First-principles data

Task: estimate the DFT (r2SCAN) result for cubic cesium bismuthide (Cs$_{3}$Bi) [Fm$\bar{3}$m, no. 225].
Answer: magnetic moment 0.00 μB/atom

Q: What does DFT (r2SCAN) give for orthorhombic Be$_{3}$SiO$_{5}$ [Cmc2$_{1}$, no. 36]?
A: The volume is 9.0 Å³/atom.

Task: estimate the r²SCAN+rVV10 result for KAgCu2Cl4 [I222].
Answer: magnetic moment 0.00 μB/atom

Q: What does DFT (r2SCAN) give for orthorhombic sodium calcium zinc arsenide Na$_{2}$CaZnAs$_{2}$ [Pmc2$_{1}$, no. 26]?
A: The magnetic moment is 0.00 μB/atom.

Task: estimate the DFT (r2SCAN) result for cubic manganese ditelluride (MnTe$_{2}$) [Fd$\bar{3}$m, no. 227].
Answer: formation energy -0.40 eV/atom
When MnTe2 (Pa-3) is measured, the formation enthalpy is -125.6 kJ/mol.

Task: estimate the hybrid DFT (HSE06) result for plattnerite (lead dioxide).
Answer: theoretical least direct gap 0.39 eV and density 9.55 g/cm³
Experimentally, it has a density of 9.375 g/cm³ (β, single crystal).

Task: estimate the DFT-PBEsol result for half-Heusler TaIrGe.
Answer: theoretical band gap 0.90 eV
In the lab, TaIrGe (F-43m) shows a band gap of 1.64 eV (cubic half-Heusler (LiAlSi-type), ceramic, 300 K, UV-vis diffuse reflectance).

Q: What does r²SCAN+rVV10 give for triclinic TlInSi$_{2}$Se$_{6}$ [P1, no. 1]?
A: The theoretical least direct gap is 2.64 eV.